Calculations on Ag2ClBr (R-3m) (-3% biaxial strain in the (0001) plane) with GFN1-xTB (tight binding) yield a cell volume per atom of 23 A^3/atom. With LDA, we obtain for Pb2Si3C3Sn2 (R3m) a cell volume per atom of 18 A^3/atom. Calculations on the tungsten molybdenum nitride W2MoN3 (Amm2) (+3% biaxial strain in the (010) plane) with BLYP yield a cell volume per atom of 11 A^3/atom. With SevenNet-0 (machine-learned potential), we obtain for intermetallic MnPtNi2 (Pmm2) a cell volume per atom of 13 A^3/atom. Measurements on unstrained GaN (P63mc) find a volume of 11.52 Å³/atom (diffraction). Calculations on zinc blende GaN (+2.4% biaxial strain in the (110) plane) with PW91 yield a cell volume per atom of 13 A^3/atom. Calculations on the cobalt nickel silicide Co4NiSi10 (C2/m) (-3.6% uniaxial strain along [010]) with r2SCAN yield a cell volume per atom of 12 A^3/atom. Calculations on SnGe2Te3 (P1) (P1 order with 56% unlike pairs) with optB88-vdW yield a cell volume per atom of 31 A^3/atom. Calculations on the indium aluminum nitride InAlN2 (P3m1) (+0.8% biaxial strain in the (0001) plane) with CHGNet 0.3.0+D3(BJ) (machine-learned potential) yield a cell volume per atom of 13 A^3/atom. When unstrained Si (Fd-3m) is measured, the volume is 20.02 Å³/atom (diffraction). With CHGNet 0.3.0 (machine-learned potential), we obtain for 4H-Si (P63/mmc) (+2% biaxial strain in the (11-20) plane) a cell volume per atom of 21 A^3/atom. With PBE+D3(BJ), we obtain for PtSSe (P-3m1) (P-3m1 order with 12% unlike pairs) a cell volume per atom of 18 A^3/atom. With PBE, we obtain for the tantalum niobium phosphide TaNbP2 (Pmm2) (Pmm2 order with 38% unlike pairs) a cell volume per atom of 16 A^3/atom. In the lab, unstrained Ni3Mn (Pm-3m) shows a volume of 11.60 Å³/atom (diffraction). Calculations on L12 Ni3Mn (+0.5% biaxial strain in the (111) plane) with MEAM (force field) yield a cell volume per atom of 11 A^3/atom. With PBE, we obtain for the titanium molybdenum cobalt silicide TiMoCo2Si2 (Pmn21) a cell volume per atom of 13 A^3/atom. Calculations on WC3O8 (C2) (at 4 GPa) with MACE-MPA-0 (machine-learned potential) yield a cell volume per atom of 9 A^3/atom. With PBEsol, we obtain for Co4Mn3Al (Im-3m) a cell volume per atom of 11 A^3/atom. When unstrained Zr3GeO8 (I-42m) is measured, the volume is 10.91 Å³/atom (diffraction). With PET-MAD-S 1.6 (machine-learned potential), we obtain for Zr3GeO8 (I-42m) (-1% uniaxial strain along [110]) a cell volume per atom of 11 A^3/atom.